According to HSE06, a neutral missing silver atom (site 2 of 2) in Ag3TaSe2Te2 in Cmm2 (32-atom cell) has a theoretical maximum bandgap in the neighbourhood of the Fermi energy of 1.895 eV and a theoretical occupied-unoccupied gap of 0.000 eV.

According to DD-r²SCANH, Ti substituting for Al in Sr3Al2P4 in C2/c (12.5% Ti) (remark: doubtful) has a theoretical maximum bandgap in the neighbourhood of the Fermi energy of 1.480 eV.

According to HSEsol, a substitutional germanium impurity at the oxygen site in scheelite-type barium molybdate (1 in 16) has a theoretical maximum bandgap in the neighbourhood of the Fermi energy of 2.179 eV and a theoretical occupied-unoccupied gap of 1.700 eV. Experimentally, BaMoO4 (I41/a) has an optical gap of 4.43 eV (at an unstated temperature, by optical absorption, on a single crystal).

According to HSE06, a substitutional rhodium impurity at the phosphorus site in silver tetrathiophosphate in Pmn21 (1 in 4) has a theoretical maximum bandgap in the neighbourhood of the Fermi energy of 1.219 eV and a theoretical occupied-unoccupied gap of 1.219 eV. Experimentally, undoped Ag3PS4 (Pmn21) has a band gap of 2.43 eV (powder, diffuse reflectance).

According to HSE06, a substitutional nitrogen impurity at the oxygen site (4-fold site) in Ba3Fe2O5Br2 in I213 (1 in 10) (remark: not the ground state) has a theoretical maximum bandgap in the neighbourhood of the Fermi energy of 2.603 eV, a theoretical occupied-unoccupied gap of 2.603 eV, a total spin magnetic moment of the cell of 19 μB and a largest single-site spin moment (m_max) of 4.108 μB.

According to revPBE0, W substituting for Mg in MgGeP2 in I-42d (12.5% W) (remark: doubtful) has a theoretical maximum bandgap in the neighbourhood of the Fermi energy of 1.486 eV. In the lab, undoped MgGeP2 (sphalerite, F-43m) shows a band gap of 2.0 eV.

At the PBEsol level, a substitutional barium impurity at the potassium site (8-fold site) in K3NbO8 in I-42m (1 in 12) shows a theoretical maximum bandgap in the neighbourhood of the Fermi energy of 2.736 eV and a theoretical occupied-unoccupied gap of 0.000 eV.

At the HSE06 level, Y2Zr2O7 in C2/m shows a theoretical maximum bandgap in the neighbourhood of the Fermi energy of 6.016 eV and a theoretical occupied-unoccupied gap of 6.016 eV.

At the evGW0@r²SCAN level, a neutral missing oxygen atom (4-fold site) in tribarium silicate in P-43m (36-atom cell) shows a theoretical maximum bandgap in the neighbourhood of the Fermi energy of 3.872 eV and a theoretical occupied-unoccupied gap of 3.872 eV.

At the sX-LDA level, K2YSbTe4 in P2/m shows a theoretical maximum bandgap in the neighbourhood of the Fermi energy of 1.415 eV and a theoretical occupied-unoccupied gap of 1.415 eV.

According to HSE06, a substitutional germanium impurity at the ruthenium site in Ba2LaRuO6 in R-3 (1 in 4) (remark: not the ground state) has a theoretical maximum bandgap in the neighbourhood of the Fermi energy of 1.694 eV, a theoretical occupied-unoccupied gap of 0.000 eV, a total spin magnetic moment of the cell of 8 μB and a largest single-site spin moment (m_max) of 1.989 μB.

According to r²SCAN+rVV10, a neutral missing germanium atom in ordered Sn0.5Ge0.5O2 in C2/m (36-atom cell) (remark: doubtful) has a theoretical maximum bandgap in the neighbourhood of the Fermi energy of 1.437 eV.

According to r²SCAN, I substituting for Br in Cs2SnBr2Cl4 in I4/mmm (1 in 8) (remark: doubtful: the result may have an error that comes from the set-up or the analysis) has a theoretical maximum bandgap in the neighbourhood of the Fermi energy of 2.546 eV.

At the r²SCAN level, a substitutional copper impurity at the cadmium site (site 2 of 2) in Cd2HgAsI3 in Pm (1 in 8) shows a theoretical maximum bandgap in the neighbourhood of the Fermi energy of 0.970 eV and a theoretical occupied-unoccupied gap of 0.000 eV.

According to LDA+U, a 2D form of AuCoF6 has a theoretical maximum bandgap in the neighbourhood of the Fermi energy of 1.028 eV and a theoretical occupied-unoccupied gap of 1.028 eV.

According to PBEsol, a substitutional yttrium impurity at the scandium site (site 1 of 2) in MgSc2GeO6 in R3 (1 in 14) (remark: doubtful: the cell isn't fully relaxed) has a theoretical maximum bandgap in the neighbourhood of the Fermi energy of 4.281 eV and a theoretical occupied-unoccupied gap of 4.281 eV.